## SiSe in Pmna, (010) surface
r2SCAN+rVV10 results
ionization energy: 4.93 eV

## BaSiN2 in Cmce
G₀W₀@r2SCAN, with spin-orbit coupling where it matters, at 300 K results
m*_DOS (electrons, G0W0): 2.32 m_e

## TaNbO4 in I41md, temperature: 300, grain: 20
r²SCAN results
highest principal lattice thermal conductivity (LTC) at 300 K from an r2SCAN phonon BTE calculation: 3.03 W/(m K)
direction-averaged phonon thermal conductivity of the isotopically pure crystal at 300 K from the Boltzmann transport equation with r2SCAN: 2.69 W/(m K)
4-phonon to total scattering rate ratio for heat-carrying modes (phonon BTE, r2SCAN, 300 K): 10.2 %
κ-weighted median phonon MFP (r2SCAN, BTE, 300 K): 6.7 nm
lattice thermal conductivity κa at 300 K from r2SCAN BTE calculations: 2.52 W/(m K)
b-axis lattice thermal conductivity at 300 K from the Boltzmann transport equation with r2SCAN: 2.52 W/(m K)

## ordered Cd0.5Zn0.5SnAs2 in I-4
HSE results
calculated Eg (direct): 0.51 eV

## hexagonal Y2O2S in P-3m1, temperature: 300
Boltzmann equation in PBEsol results
average phonon thermal conductivity at 300 K from Boltzmann transport with the PBEsol functional: 15.78 W/(m K)
smallest principal value of the PBEsol BTE lattice thermal conductivity tensor at 300 K: 12.12 W/(m K)
lattice thermal conductivity anisotropy κ_max/κ_min at 300 K (PBEsol, BTE): 1.45
mean relative phonon linewidth at 300 K (BTE, PBEsol): 1.11 %
κC/(κP + κC) at T = 300 K (PBEsol phonon BTE): 0.75 %

## BaGeS3 in P21/c
r2SCAN with the gap of HSE06, with independent particles results
thin-film extinction coefficient (k) at λ = 193 nm: 1.36
refractive index n of the film at 193 nm: 2.86

## (221) L12 ZrAl3 surface in Pm-3m
r²SCAN results
work function Φ: 4.13 eV
lab value: ZrAl3 (phase not stated): work function 3.31 eV (1400 K, approximate)

## SrGe4O9 in C2
r²SCAN results
V/N: 12.5 Å³ per atom
lab value: SrGe4O9 (P321): volume 12.60 Å³/atom (293 K, diffraction)

## V5Al2C3 in R-3m
r²SCAN results
D_calc: 5.08 g/cm3
formation energy with respect to competing phases: 3 meV per atom
cohesion energy: 5.94 eV atom⁻¹
density of states at the Fermi level: 0.50 per eV per atom

## KNbWO6 in Ima2
G₀W₀@r2SCAN results
calculated direct–fundamental quasiparticle gap difference (G₀W₀, electron–hole interaction neglected): 0.00 eV

## Bi4Al2S9 in P-3c1, temperature: 300, mass of: Al, mass: 69.7
Boltzmann equation in r2SCAN+rVV10, with Al's mass set to 69.7 results
average lattice thermal conductivity at 300 K (BTE, r2SCAN) with the atomic mass of one element changed: 1.17 W/(m K)
phonon thermal conductivity κph in the highest-κ direction at 300 K, from the Boltzmann equation with r2SCAN and a modified mass for one element: 1.29 W/(m K)
lowest directional κL at 300 K (r2SCAN, phonon BTE, mass of one element altered): 1.11 W/(m K)
ratio of κph along the most conductive direction to that along the least conductive at 300 K with one element assigned a different mass (Boltzmann transport, r²SCAN meta-GGA): 1.17
κ_lat (avg., isotopically pure, 300 K, r2SCAN-BTE, mass of one element modified): 1.18 W/(m K)
mean fractional linewidth ⟨Γ/ω⟩ at T = 300 K from the phonon BTE (r2SCAN, one element assigned a different mass): 4.37 %

## MgHg2Te3 in Cc
r2SCANh results
V/N: 34.6 Å³ per atom

## BaInSn in P63/mmc
r²SCAN results
calculated Eg: 0.00 eV

## CaTi(BO3)2 in R-3
r²SCAN results
calculated Kane energy at the minimum direct band gap: 0.28 eV

## ZrCu2Cd in Fm-3m
isotropic Eliashberg theory in r2SCAN results
isotropic Eliashberg Tc: 0.0 K

## HfTi2N3 in Immm
r²SCAN results
bulk modulus: 280 GPa

## Aurivillius-phase Bi2W2O9 in Pbcn
r²SCAN results
D_calc: 8.73 g/cm3
formation energy with respect to competing phases: -4 meV per atom
cohesion energy: 5.54 eV atom⁻¹

## Ba3RhO5 in Immm
r²SCAN results
bulk modulus: 103 GPa

## olivine Mg2SiO4
AMSET (on r2SCAN's bands) results
electron mobility in the photodiode: 122.4 cm²/(V s)
hole drift mobility in the photodiode: 8.6 cm²/(V s)

## BaBi2O4 in C2/m
r²SCAN results
V/N: 21.5 Å³ per atom

## Ag2InGaSe4 in I-4, temperature: 900, bands: hse06, doping: 19
Boltzmann transport at a constant relaxation time (r2SCAN's bands fitted to HSE06's, with spin-orbit coupling) results
CRTA Seebeck coefficient α at 900 K for 10¹⁹ cm⁻³ electron doping: -182 μV K⁻¹
conductivity mass of electrons (n = 10¹⁹ cm⁻³, T = 900 K): 0.16 m_e
Fermi surface complexity factor at an electron concentration of 10¹⁹ cm⁻³ and 900 K: 0.7
maximum n-type power factor at 900 K (τ = 10 fs): 6.4 μW/(cm K²)
best-axis power factor S²σ at optimal electron doping at 900 K for a relaxation time of 10 fs: 6.5 μW/(cm K²)
n-type PF_best/PF_worst at 900 K and the optimal doping for the best axis: 1.0

## Sc2GeTe4 in C2/m
r²SCAN results
Debye average elastic wave velocity (vm): 2.36 km s⁻¹
maximum sound velocity over all directions: 3.85 km s⁻¹
minimum sound velocity over all directions: 1.93 km s⁻¹
polycrystalline specific acoustic impedance ρv_L: 19.7 MRayl
κ_min (Cahill, 300 K): 0.44 W/(m K)

## (10-10) Na2Se2 surface in P63/mmc
r²SCAN results
specific surface energy: 0.30 J m-2

## pyrochlore Gd2Zr2O7
Meep, on r2SCAN with the gap of HSE06 results
wire-grid extinction ratio (ER) at λ = 193 nm: 12.6 dB
transmittance of the wire-grid polariser at a wavelength of 193 nm: 26 %